Simulation summary

Within PET-MAD-S 1.6 (machine-learned potential), the Ba-Na-Cd-In compound Ba6NaCd2In3 (Immm, no. 71) is found to have a transverse sound velocity vt of the polycrystalline aggregate of 1.623 km s⁻¹ and a Debye temperature from elastic constants of 158.0 K.
Within DFT-r2SCAN, ordered In2.5Ga0.5P2Bi (P3m1, no. 156) is found to have a volume per atom of 28.6 A^3/atom.
Within DFT-r2SCAN, BaSrCa2Sb2O (I4mm, no. 107) (-3.6% biaxial strain in the (001) plane) is found to have a softest optical mode frequency at q = 0 (negative if unstable) of 64.71 1/cm.
Within DFT-PBEsol, Y2Fe2CSi2 (C2/m, no. 12) (at 3 GPa) is found to have an average DOS within approximately ±0.2 eV of the Fermi level of 0.461 states/eV per atom.
the Ta-Nb-Mo-Rh compound TaNb2Mo2Rh (I4mm, no. 107) was studied in PET-MAD-S 1.6 (machine-learned potential), where its volume per atom equals 16.5 A^3/atom.
Within DFT-PBEsol, NaBeAs (sodium beryllium arsenide) (P-6m2, no. 187) is found to have a volume per atom of 18.9 A^3/atom. Experiment gives NaBeAs (P63/mmc) a volume of 18.85 Å³/atom (diffraction).
Within SevenNet-0 (machine-learned potential), TiMoRh3Co3 (P-4m2) is found to have a shear modulus (VRH average) of 44.88 GPa, an E_VRH of 125.6 GPa, an elastic stiffness constant C11 of 238.3 GPa, an elastic stiffness constant C12 of 194.5 GPa, an elastic stiffness constant C13 of 191.0 GPa and an elastic stiffness constant C33 of 236.0 GPa.
Within PET-MAD-S 1.6 (machine-learned potential), WIr2Si2 (P-3m1) (remark: doubtful: it relaxed to a cell whose proportions differ from the given one's by over 8%) is found to have a softest optical mode frequency at q = 0 (negative if unstable) of 103.7 1/cm.
YBiV2O8 (yttrium bismuth vanadium oxide) (I-4m2, no. 119) was studied in DFT-PBEsol, where its formation energy per atom equals -2.55 eV/atom.
SbSO3F (P21/m, no. 11) was studied in DFT (LDA), where its formation energy per atom equals -1.54 eV/atom.
Ba2ZrPtO6 (barium zirconium platinum oxide) (Fm-3m, no. 225) was studied in DFT-PBEsol (remark: doubtful), where its me* equals 0.41 m_0.
the Ni-Cu-In compound NiCu4In (P6/mmm, no. 191) was studied in PET-OMat-S (machine-learned potential), where its volume per atom equals 13.3 A^3/atom.
KInMo2O8 (potassium indium molybdenum oxide) (P-3m1, no. 164) was studied in SevenNet-0 (machine-learned potential), where its bulk modulus B equals 27 GPa.
Within PET-OMat-S (machine-learned potential), Nb3Ti2Mo (Amm2) is found to have a formation energy per atom of -0.01 eV/atom.
GePtO4 (Cmmm, no. 65) was studied in mBEEF, where its calculated energy gap equals 0.00 eV.
Within DFT-PBEsol, ordered Cs0.5K1.5AuSb (Pm, no. 6) is found to have a me* of 0.33 m_0.
the Mg-Hf-Ti compound MgHf2Ti (P4/mmm, no. 123) was studied in MACE-MPA-0 (machine-learned potential), where its volume per atom equals 21.0 A^3/atom.
lithium hexafluorotitanate (Li2TiF6) (P-31m, no. 162) was studied in WC, where its formation energy per atom equals -3.24 eV/atom.
wurtzite BP (P63mc) (+1.6% uniaxial strain along [0001]) was studied in DFT-r2SCAN (remark: without LO-TO splitting), where its highest-frequency Γ mode without LO–TO splitting equals 813 1/cm. In the lab, unstrained BP (zinc blende, F-43m) shows a highest zone-centre phonon of 794 cm⁻¹ (300 K, Raman scattering).
Within PET-MAD-S 1.6 (machine-learned potential), the Pt-Au compound PtAu5 (C2/m, no. 12) (at 12 GPa) is found to have a softest optical mode frequency at q = 0 (negative if unstable) of 69.29 1/cm.
Within MACE-MPA-0 (machine-learned potential), ordered MgS0.2Se0.8 (Immm, no. 71) is found to have a bulk modulus B of 63 GPa.
Within DFT-PBEsol, La2CuO2 (lanthanum copper oxide) (I4/mmm, no. 139) (remark: without LO-TO splitting) is found to have a highest-frequency Γ mode without LO–TO splitting of 429 1/cm.
Within DFT-r2SCAN, InGa2SbAs4 (Pmm2) (on the lattice of InGa2AlAs4) is found to have an average DOS within approximately ±0.2 eV of the Fermi level of 0.288 states/eV per atom.
Within SevenNet-0 (machine-learned potential), LuNbO4 (P21/c) is found to have a softest optical mode frequency at q = 0 (negative if unstable) of -135.9 1/cm.
ordered Ga0.2Al0.8N (Immm, no. 71) (+1.5% uniaxial strain along [010]) was studied in DFT-r2SCAN, where its maximum distance from Ga to its first-shell neighbors equals 2.073 Å and its mean strain normal to the load axis equals -0.421 %.
Within HSEsol, Li2GaScO4 (I-4) is found to have an elastic stiffness constant C33 of 140.7 GPa, an elastic stiffness constant C44 of 57.75 GPa and a ν (Hill average) of 0.322.
Within DFT-PBEsol, the Ti-Zn-Bi compound TiZnBi (I4/mmm, no. 139) (+5.4% shear strain between [110] and [001]) (remark: without LO-TO splitting) is found to have a highest-frequency Γ mode without LO–TO splitting of 267 1/cm.
strontium dibromide (SrBr2) (P42/mnm, no. 136) (on the lattice of CaBr2) was studied in DFT-HSE06, where its calculated smallest valence-to-conduction band gap at the same k-point equals 6.044 eV.
Within r²SCAN+SOC, Cd2LaS3 (cadmium lanthanum sulfide) (P-3m1, no. 164) is found to have an average DOS within approximately ±0.2 eV of the Fermi level of 0.403 states/eV per atom.
ordered Rb2PdAs0.5P1.5 (Pm, no. 6) was studied in DFT-r2SCAN, where its volume per atom equals 29.5 A^3/atom.
Within r²SCAN+D3(BJ), RbSc2Cl7 (rubidium scandium chloride) (Cmmm, no. 65) is found to have a static dielectric constant ε0 of 12.4.
Within r²SCAN+D3(BJ)-ATM, HfTi2SiC4 (P3m1, no. 156) (+0.8% biaxial strain in the (0001) plane) is found to have an E_strain of 1.330 meV per atom and a mean in-plane stress (negative in compression) of 2.049 GPa.